ordered Sn0.25Si0.25Ge0.5 (space group P3m1, no. 156), +3% biaxial strain in the (0001) plane
functional: rVV10
density of states at the Fermi level: 0.105 states/eV per atom
energy relative to the unstrained cell: 17.49 meV/atom
mean in-plane stress, positive in tension: 3.313 GPa

chromous orthosilicate (space group Fddd, no. 70), -1.5% uniaxial strain along [001]
functional: LDA
calculated band gap: 1.46 eV

cubic tripotassium antimonide
functional: GW (G0W0@LDA)
calculated band gap: 1.79 eV
observed: band gap 1.4 eV (cubic, p-type)

beta-PbLi, -1.2% uniaxial strain along [110]
functional: PBEsol
volume: 21.4 Å³/atom
observed: unstrained PbLi (Pm-3m): volume 21.84 Å³/atom (diffraction)

NiMnY2O6 (space group P-6m2, no. 187)
functional: PBEsol
volume: 12.0 Å³/atom

anti-CdCl2-type Cs2O (space group R-3m), at 4 GPa
functional: PBEsol
electron effective mass: 0.33 m_e

ordered Mg0.5Zn0.5S0.625Se0.375 (space group R3m, no. 160), -3% biaxial strain in the (0001) plane
functional: mBJ
calculated band gap: 3.33 eV

bismuth trioxide (space group P-3m1, no. 164), at 4.5 GPa
functional: PET-OMAD-S (machine-learned potential)
lowest optical phonon at the zone centre (negative if imaginary): 67.95 cm⁻¹